When chalcopyrite As$_{2}$MgSi [I$\bar{4}$2d, tetragonal] is calculated with GW (G0W0@r²SCAN), the calculated energy band gap is 2.2 eV. As measured, it has an optical gap of 1.83 eV (at an unstated temperature).
We ran HSE06 hybrid DFT on K2CdO2 [Pbcn] and found that its calculated energy band gap is 2.7 eV.